DFT results

Compound; Space group; Functional; Average volume per atom [Å³ per atom]; measured
PtGaAl; Cmce; r2SCAN; 16.8; -
Be19N12S; P63/mmc, #194; r2SCAN; 7.2; -
CuAuTa2Se5; P21/m, #11; r2SCAN+rVV10; 21.4; -
Nb2S5; P21/m, #11; r2SCAN+rVV10; 19.7; -
LuMoO3; Immm, #71; r2SCAN; 12.7; -
V4Ga3Ge; P4/mmm, #123; PBEsol; 13.6; -
RbMgP; P4/nmm, #129; r2SCAN; 26.7; -
Co2Zr2TaN5; C2/m, #12; r2SCAN; 11.2; -
OsSb2O7; C2/c, #15; r2SCAN+rVV10; 11.2; -
SrNi4Si; Pnma, #62; r2SCAN; 15.0; -
Bi2SnS5; R-3m, #166; r2SCAN+rVV10; 24.9; -
Li2CdGe3; P3m1, #156; r2SCAN; 18.9; -
CaAgCoF6; Cc, #9; r2SCAN+U; 12.9; -
BiTa2S7; P-1; r2SCAN+rVV10; 19.5; -
AlPO4; P-43m; r2SCAN; 9.3; AlPO4 (P3221): volume 12.88 Å³/atom (298 K, diffraction)
Sc3InN4; P-3m1; r2SCAN; 11.7; -